DFT results

In the lab, Sb2Se3 (Pnma) shows a volume of 26.92 Å³/atom (diffraction). Sb2Se3 [P21/m] was studied in PET-OMAD-S (machine-learned potential), where its cell volume per atom equals 28.4 Å³/atom.